[PET-OMAD-S (machine-learned potential)] TaSiC2 in P3m1 (remark: without LO-TO splitting): highest Γ-point phonon frequency = 828 1/cm
[DFT-r2SCAN] Mg2SiO4 in P-3m1, +2% uniaxial strain along [0001] (remark: without LO-TO splitting): highest Γ-point phonon frequency = 959 1/cm [expt.: unstrained Mg2SiO4 (spinel, Fd-3m): highest zone-centre phonon = 837 cm⁻¹ (powder, micro-Raman)]